Computed values

crystal  space group  system  functional  remark  result  experiment
rhombohedral ordered Cd₀.₄Zn₀.₆Se₀.₂Te₀.₈  No. 160  -  r²SCAN+rVV10  doubtful: it includes the strain energy of another functional's geometry  formation energy from the elements -0.6 eV atom⁻¹  -
cubic Rb₂ScO₆Cl  No. 225  -  PBEsol  -  formation energy from the elements -1.0 eV atom⁻¹  -
orthorhombic HfNbRuCu  No. 47  -  HSE06  -  calculated bandgap energy 0.0 eV  -
scheelite ZrGeO₄  -  -  rigid-ion Morse (force field)  without LO-TO splitting  highest Γ-point phonon frequency 904 1/cm  highest zone-centre phonon = 802 cm⁻¹ (powder, Raman spectroscopy)
orthorhombic GaB₂P₃  No. 44  -  HSE06  -  calculated direct band gap 1.482 eV  -
monoclinic ordered Hf₁.₅Zr₀.₅Sb  No. 12  -  PBEsol  -  atomic volume 22 Å³ per atom  -
orthorhombic Sr₂MnO₃  No. 71  uniaxial [010] strain of -1%  PBEsol+DMFT  -  calculated bandgap energy 0.3 eV  -
Cs2CaH2F2  I4/mmm  -  BEEF-vdW  -  Debye temperature from elastic constants 217.1 K  -
chalcopyrite ZnSiN₂  -  (110) plane strained biaxially by +2%  LDA  -  calculated direct band gap 3.484 eV  -
BaSrMo2O8  Pm  +1.6% biaxial strain in the (100) plane  HSE06  without LO-TO splitting  highest Γ-point phonon frequency 954 1/cm  unstrained BaSrMo2O8 (alloy, I41/a): highest zone-centre phonon = 892 cm⁻¹ (FT-Raman)
monoclinic SnPb₄SeTe₄  No. 12  -  PBEsol  -  atomic volume 32 Å³ per atom  -
monoclinic LuTaSe₄  No. 13  -  BEEF-vdW  -  VRH shear modulus G 17.65 GPa; Hill Young's modulus E_H 48.05 GPa; Poisson's ratio from the Hill-averaged bulk and shear moduli 0.361; polycrystalline P-wave velocity 3.322 km s⁻¹; transverse acoustic velocity v_T in polycrystalline form 1.549 km s⁻¹  -
CdCN2  R-3m  +3% shear strain between [0001] and [11-20]  PBEsol  without LO-TO splitting  highest Γ-point phonon frequency 2051 1/cm  -
cubic ReO3  Pm-3m  +1% uniaxial strain along [111]  MS-B86bl  -  average DOS within approximately ±0.2 eV of the Fermi level 0.225 states/eV per atom; average Fermi velocity 8.589 10⁵ m/s; elastic strain energy 0.775 meV per atom; uniaxial stress σ (positive in tension) 1.977 GPa  -
monoclinic ordered Cs₀.₅Rb₀.₅Al₀.₅In₀.₅O₂  No. 10  -  r²SCAN  -  formation energy from the elements -1.9 eV atom⁻¹  -
monoclinic SrBi₂O₄  No. 12  +2% [001] uniaxial strain, lateral dimensions fixed  rVV10  without LO-TO splitting  highest Γ-point phonon frequency 626 1/cm  -
orthorhombic ordered Mg₀.₅Hg₀.₅Te  No. 31  in the MgCdTe₂ lattice  r²SCAN  -  calculated bandgap energy 0.9 eV  -
YIn2Sc3O6  C2/m  -  MACE-MPA-0 (machine-learned potential)  -  atomic volume 16 Å³ per atom  -
monoclinic MgAg₂  No. 15  -  PBEsol  -  ρ 7.719 g/cm3; average distance from each atom to its closest neighbor 2.825 Å; cell length a 8.540 Å; length of lattice vector b 5.056 Å; c 5.847 Å; β (conventional cell) 125.1 deg  -
LiNbO3-type ZnTiO3  R3c  +1.6% uniaxial strain along [1-100]  DD-RSH-CAM  -  calculated direct band gap 5.860 eV  unstrained ZnTiO3 (R-3): band gap = 3.1 eV
trigonal NaInRuH₆  No. 149  -  PBEsol  -  atomic volume 11 Å³ per atom  -
HfZrIn  P4/nmm  -3.6% biaxial strain in the (110) plane, other dimensions held  PET-OMat-S (machine-learned potential)  -  lowest optical-branch frequency at the BZ center (negative for an imaginary mode) 64.62 1/cm  -
orthorhombic SiTe₂  No. 72  (001) plane strained biaxially by -1.5%  vdW-DF3-opt1  without LO-TO splitting  highest Γ-point phonon frequency 391 1/cm  -
monoclinic ZrMo₂O₈  No. 15  uniaxial [100] strain of -1%  HSE06  -  calculated bandgap energy 4.4 eV  -
chalcopyrite CuGaSe2  I-42d  +1.5% biaxial strain in the (110) plane  PBEsol  without LO-TO splitting  highest Γ-point phonon frequency 237 1/cm  unstrained CuGaSe2 (I-42d): highest zone-centre phonon = 257 cm⁻¹ (polarised infrared reflectivity)
cubic RuNi₃Si₈  No. 221  (001) plane strained biaxially by +0.8%  r²SCAN  doubtful  elastic strain energy 0.655 meV per atom  -
monoclinic AgSn₂Br₅  No. 15  -  HSE06  -  calculated direct band gap 3.303 eV  -
cubic LiGaC  No. 216  -  WC  -  formation energy from the elements 0.1 eV atom⁻¹  -
cubic perovskite CsMgCl₃  -  -  LDA  doubtful  hole effective mass m_h* harmonically averaged over directions 1.128 mₑ  -
rhombohedral ordered Mg₀.₅Hg₀.₅S  No. 160  -  HSE06  -  calculated direct band gap 1.652 eV  -
monoclinic Ba₂CaSnSe₂S₂  No. 10  -  PBEsol  -  m_e* 0.42 mₑ  -
LaCuZnGa2  I-4m2  -  OFR2  -  formation energy from the elements -0.5 eV atom⁻¹  -